Simulation summary

ZnTe in P6422 (-2.4% biaxial strain in the (11-20) plane) was studied in Stillinger-Weber (force field) (remark: doubtful: it relaxed to a cell whose proportions differ from the given one's by over 8%), where its atomic volume equals 26.9 Å³/atom. In experiments on unstrained ZnTe (F-43m), the volume is 28.22 Å³/atom (diffraction).